Calculated properties

formula; symmetry; system; functional; calculated bandgap energy [eV]; lab value
Ga₂AlN₃; #156; (101̄0) in-plane biaxial strain of +1.2%; PBE; 1.99; Ga2AlN3 (alloy, P63mc): band gap 4.09 eV (film, photoluminescence peak)
BaO; #57; lattice parameters set to PbO values; rev-vdW-DF2; 1.81; unstrained BaO (Fm-3m): band gap 3.95 eV
ordered Mg₀.₅Zn₀.₅O; #166; +1% uniaxial deformation along [112̄0], cell otherwise fixed; HSE06+D3(BJ); 3.97; Mg0.5Zn0.5O (alloy): band gap 4.5 eV (film)
NaAgClI; R3m; at 2 GPa; PBE; 1.91; -